First-principles data

According to PBE+U, Eu$_2$Ga$_6$Ni$_9$Y (space group P6/mmm, no. 191) has a net magnetic moment μ of 0.78 μ_B/atom. According to r2SCAN, BiGaO$_3$ (space group Pm$\bar{3}$m, no. 221) has an electron band mass of 0.22 m_0. According to PBE+D3(BJ), Sb$_2$Te$_3$ (space group R$\bar{3}$m, no. 166) (+1.5% biaxial strain in the (0001) plane) has a strain perpendicular to the (0001) plane of -1.599 %. According to optB88-vdW, NiAs-type NiTe has a DOS near E$_F$ (about ±0.2 eV) of 0.641 states/eV per atom and an avg. Fermi velocity v$_F$ of 4.733 10⁵ m/s. At the PBE level, KLiO$_6$Ta$_2$ (space group Pmm2, no. 25) (-0.8% uniaxial strain along [010]) shows an electron band mass of 0.48 m_0. According to LDA, MoP (space group P6$_3$/mmc, no. 194) has a DOS near E$_F$ (about ±0.2 eV) of 0.419 states/eV per atom and an avg. Fermi velocity v$_F$ of 6.148 10⁵ m/s. When B2Ir2Zn (I4/mmm) is measured, a = 2.963, c = 12.621 Å (diffraction). According to PBE, B$_2$Ir$_2$Zn (space group I4/mmm, no. 139) has an a-axis length of 2.989 angstrom, a c-axis lattice parameter of 12.72 angstrom, a density of 13.77 g/cc, a mean nearest-neighbor separation of 2.241 angstrom, a shortest Ir–neighbor distance in the first coordination shell of 2.156 angstrom and a longest Ir bond length in the first coordination shell of 2.156 angstrom. At the PET-OMat-S (machine-learned potential) level, AgC$_4$Cs$_4$Rh (space group P$\bar{3}$m1, no. 164) (remark: without LO-TO splitting) shows an ω$_{max}$(Γ) of 1760 cm-1. At the PET-OMat-S (machine-learned potential) level, Ge3Si5 (space group Pmm2) (+3% biaxial strain in the (001) plane, other dimensions held) shows a total energy per atom referenced to zero strain of 20.29 meV per atom and a half-trace of the in-plane stress tensor (compression negative) of 4.717 GPa. According to PBEsol, Li$_2$NbO$_6$Ta (space group R$\bar{3}$, no. 148) (+0.75% uniaxial strain along [1-100]) has a calculated band gap E$_g$ of 2.64 eV. According to PBE, AsGa$_2$P (space group Cm, no. 8) has a cell volume per atom of 22.2 Å³ per atom. According to r2SCAN, V2AgO4 (space group Pmma) has a calculated k-mesh bandgap (can be wider than the actual bandgap, values under 0.1 eV given as 0) of 0.00 eV. When AlN (P63mc) is measured, the electronic permittivity is 4.6. When AlN (wurtzite, P63mc) is measured, the refractive index is 2.25 (at 400 nm). At the PBEsol level, layered hexagonal AlN (space group P6$_3$/mmc, no. 194) shows an orientationally averaged electronic relative permittivity ε$_r$,∞ of 4.667, a directionally averaged long-wavelength refractive index of 2.160 and a birefringence (n$_e$ − n$_o$) of 0.101. According to r2SCAN, B$_2$O$_6$PbSn (space group R$\bar{3}$, no. 148) has a calculated lowest direct band-gap energy E$_{dir}$ of 4.535 eV. According to HSEsol, K$_4$P$_2$Zn (space group R$\bar{3}$m, no. 166) has a calculated band gap E$_g$ of 1.62 eV. At the LDA level, GaN$_2$Y (space group R$\bar{3}$m, no. 166) shows a cell volume per atom of 11.5 Å³ per atom.